Computed values

rhombohedral BaSrLaRuO6 (#146), +3% uniaxial strain along [11-20]
functional: HSE06
remark: not the ground state
volume: 15.2 Å³/atom

K4InI4Br (Cm)
functional: r²SCAN
energy of formation: -1.63 eV/atom

monoclinic Ga5NPAs3 (#8)
functional: r²SCAN
volume: 19.5 Å³/atom

SrPdZnAl2 (I4mm)
functional: PET-OMat-S (machine-learned potential)
volume: 20.8 Å³/atom

ScTiPt2 (P4/mmm)
functional: r²SCAN
resistivity times mean free path, ρλ (in the basal plane): 7.481 10⁻¹⁶ Ω m²
resistivity times mean free path, ρλ (along c): 27.35 10⁻¹⁶ Ω m²

tetragonal ordered GaAs0.75Sb0.25 (#115)
functional: GFN1-xTB (tight binding)
volume: 25.3 Å³/atom

trigonal HfSnS2Te2 (#156), +3% uniaxial strain along [11-20], other dimensions held
functional: MS-B86bl
density of states within about 0.2 eV of the Fermi level: 0.181 states/eV per atom

Cu3N (Pm-3m), +2.4% biaxial strain in the (110) plane
functional: GGA-PBEsol
remark: without LO-TO splitting
top optical phonon: 689 cm-1
experiment: Cu3N (cubic anti-ReO3, Pm-3m): highest zone-centre phonon = 629.1 cm⁻¹ (film, FTIR reflectivity and transmissivity)

tetragonal Mn2B (#140), at 8 GPa
functional: HSE12s
volume: 8.0 Å³/atom
experiment: Mn2B (I4/mcm) at ambient pressure: volume = 9.29 Å³/atom (diffraction)

orthorhombic Mo3WIr2Ni2 (#42)
functional: GGA-PBEsol
energy of formation: -0.15 eV/atom

cubic NbOsSb (#216)
functional: GAM
volume: 19.7 Å³/atom

orthorhombic AlBN2 (#26)
functional: RS-DDH
calculated smallest direct gap: 6.489 eV

rhombohedral In3Al2P4Sb (#160)
functional: GGA-PBEsol
volume: 24.9 Å³/atom

cubic ordered Hf0.75Zr0.25O2 (#215)
functional: HSE06+BSE
refractive index at 589 nm with excitons: 2.306

orthorhombic CoNiCuIn (#47)
functional: PBEsol+DMFT
largest lasting moment of a d shell in the paramagnet: 1.121 μB
largest instantaneous moment of a d shell: 1.641 μB
mass enhancement of the quasiparticles: 3.537

tetragonal LiAuCl2 (#122)
functional: GGA-PBEsol
volume: 22.4 Å³/atom

3R-LaCuO2, +2.4% biaxial strain in the (0001) plane
functional: PET-OMAD-S (machine-learned potential)
lowest optical phonon at the zone centre (negative if imaginary): 71.53 cm⁻¹

Sr2MgAl3 (Cm)
functional: HSE06
density of states within about 0.4 eV of the Fermi level: 0.374 states/eV per atom

GePtO4 (I41md)
functional: r2SCAN-L
mean electron mass: 0.46 m_e

W3Ge4 (I4/mmm)
functional: r²SCAN
remark: without LO-TO splitting
top optical phonon: 267 cm-1

tetragonal Y3Ag2Ga (#123)
functional: PET-OMat-S (machine-learned potential)
shear modulus (Hill average): 29.03 GPa
Young's modulus (Hill average): 75.66 GPa
elastic constant C11: 88.04 GPa
elastic constant C12: 57.21 GPa
elastic constant C13: 47.14 GPa
elastic constant C33: 97.03 GPa

trigonal Os3As2 (#164)
functional: rMS-RPBEl
volume: 15.3 Å³/atom

hexagonal Hf2Zr3NbN6 (#189)
functional: SevenNet-l3i5 (machine-learned potential)
elastic constant C44: 126.5 GPa
Poisson's ratio (Hill average): 0.290
longitudinal speed of sound in a polycrystal: 6.900 km/s
transverse speed of sound in a polycrystal: 3.755 km/s
elastic Debye temperature: 547.5 K

tetragonal Al2BAs3 (#119)
functional: LDA
calculated band gap: 0.86 eV